Simulation summary

r2SCAN+rVV10 predicts that Sr4SiI4 (C2/m) has a volume of 40.1 Å³ per atom.
r²SCAN predicts that NaSbBr2F2 (P-1) has a volume of 22.5 Å³ per atom.
r2SCAN+rVV10 gives rock-salt LiCl (Fm-3m) a volume of 16.4 Å³ per atom. In the lab, it shows a volume of 17.00 Å³/atom (diffraction).
r2SCAN+rVV10 predicts that Li2Cs3GeAs3 (P-62m) has a volume of 31.2 Å³ per atom.
r2SCAN+rVV10 gives the gallium aluminum selenide GaAlSe3 (Cc) a volume of 24.6 Å³ per atom.
GGA-PBEsol predicts that the vanadium aluminum carbide V3AlC (Pm-3m) has a volume of 12.3 Å³ per atom.
r²SCAN predicts that Pt2CuAg intermetallic (R-3m) has a volume of 14.8 Å³ per atom.
r²SCAN gives Cd2ZnGe3O9 (P-3) a volume of 10.8 Å³ per atom.
GGA-PBE predicts that YPt2Al2 intermetallic (I4/mmm) has a volume of 18.8 Å³ per atom.
r2SCAN+rVV10 gives YInTe2 (R-3m) a volume of 33.3 Å³ per atom.
r2SCAN+rVV10 predicts that the lead bismuth selenide Pb2Bi2Se5 (P-3m1) has a volume of 29.0 Å³ per atom.
r²SCAN predicts that the scandium beryllium carbide Sc3BeC4 (Immm) has a volume of 11.0 Å³ per atom.
r²SCAN predicts that ZrHg3 intermetallic (Pm-3m) has a volume of 21.4 Å³ per atom. As measured, it has a volume of 20.79 Å³/atom (diffraction).
r²SCAN gives the sodium lithium telluride NaLiTe (P6_3mc) a volume of 24.1 Å³ per atom. When NaLiTe (Pnma) is measured, the volume is 25.07 Å³/atom (diffraction).
r²SCAN gives PaBa2SbO6 (R3) a volume of 17.1 Å³ per atom.
r²SCAN gives LaMo2B6 (Immm) a volume of 10.7 Å³ per atom.